First-principles data

With PBE, we obtain for molybdenum nitride trichloride [#87] a cell volume per atom of 33.6 Å3/atom. As measured, MoNCl3 (P-1) has a volume of 24.49 Å³/atom (diffraction).
Calculations on Nb4O9I2 [#44] with r2SCAN yield a cell volume per atom of 17.3 Å3/atom.
With r2SCAN, we obtain for BaPoO3 [#167] a cell volume per atom of 17.0 Å3/atom.
With r2SCAN, we obtain for NiRu2Be3 [P63/mmc] a cell volume per atom of 9.9 Å3/atom.
With r2SCAN, we obtain for CsAg2AuTe2 [C2/c] a cell volume per atom of 32.7 Å3/atom.
With HSEsol, we obtain for BaMgOTe [#186] a cell volume per atom of 26.5 Å3/atom.
With r2SCAN+rVV10, we obtain for LuMn5Te8 [#156] a cell volume per atom of 26.7 Å3/atom.
Calculations on RbPb2 [Imma] with r2SCAN yield a cell volume per atom of 38.2 Å3/atom.
With PBE, we obtain for YFeCo2 [#166] a cell volume per atom of 14.9 Å3/atom.
Calculations on CrWF6 [#148] with r2SCAN+rVV10 yield a cell volume per atom of 12.2 Å3/atom.
With r2SCAN+rVV10, we obtain for Ta2S3 [#6] a cell volume per atom of 17.6 Å3/atom.
Calculations on LiGeP [#160] with rev-vdW-DF2 yield a cell volume per atom of 20.6 Å3/atom.
Calculations on IrCuB [#43] with PBE yield a cell volume per atom of 11.9 Å3/atom. Experimentally, IrCuB (Fdd2) has a volume of 11.74 Å³/atom (diffraction).
With PBEsol, we obtain for ScHfTi [#194] a cell volume per atom of 20.0 Å3/atom.
Calculations on In2HfF6 [#164] with PBE yield a cell volume per atom of 24.8 Å3/atom.
Calculations on SrFe2O4 [Ima2] with r2SCAN+U yield a cell volume per atom of 14.3 Å3/atom. Experimentally, SrFe2O4 (P21/c) has a volume of 14.32 Å³/atom (diffraction).